Simulation summary

With r2SCAN, we obtain for Na2GeO3 in Cmc2_1 (+3% biaxial strain parallel to (001)) a volume of 14.2 Å³/atom. In the lab, unstrained Na2GeO3 (Cmc21) shows a volume of 13.83 Å³/atom (diffraction).

Calculations on ZrHf4C4O in R3m (-0.8% strain applied along the [1-100] axis) with MACE-MPA-0 (machine-learned potential) yield a volume of 12.5 Å³/atom.

With PBEsol, we obtain for HgK in P-1 (+1.5% biaxial strain parallel to (001)) a volume of 36.5 Å³/atom. In experiments on unstrained HgK (P-1), the volume is 36.73 Å³/atom (diffraction).

With PBEsol, we obtain for CoRu7 in P4/mmm (+1.6% strain applied along the [001] axis) a volume of 13.1 Å³/atom.

With PET-OMat-S (machine-learned potential), we obtain for AlGaNAs in Pmc2_1 a volume of 16.4 Å³/atom.

With PBEsol, we obtain for PbSnCuBr6 in P312 (pressurized to 8 GPa) a volume of 24.8 Å³/atom.

Calculations on AlScIn2O6 in P4/mmm with PBE yield a volume of 11.9 Å³/atom.

Calculations on TiZrHfN3 in P3m1 (-1% strain applied along the [0001] axis) with PBE yield a volume of 11.1 Å³/atom.

Calculations on GeC in P-6m2 with rev-vdW-DF2 yield a volume of 15.8 Å³/atom.

With PW91, we obtain for InY2N3 in P-3m1 a volume of 14.3 Å³/atom.

With r2SCAN, we obtain for Li5PS4Cl2 in Amm2 a volume of 18.4 Å³/atom.

With PBE, we obtain for ordered Ta0.5Nb0.5C in P-6 (pressurized to 10 GPa) a volume of 11.8 Å³/atom.

With PET-OMat-S (machine-learned potential), we obtain for Li2BiNbO6 in Amm2 (-3% uniaxial strain along [010]) a volume of 15.2 Å³/atom.

Calculations on Na2PO8Cl in P3 (+1.5% strain applied along the [0001] axis) with RPBE (remark: doubtful: it relaxed to a cell whose proportions differ from the given one's by over 8%) yield a volume of 23.9 Å³/atom.

With PBE, we obtain for Ti3NbO8 in C222 (-0.5% biaxial strain parallel to (001)) a volume of 12.1 Å³/atom.

With r2SCAN, we obtain for InGa5P3As3 in Cm (-1.5% biaxial strain in the (001) plane) a volume of 22.1 Å³/atom.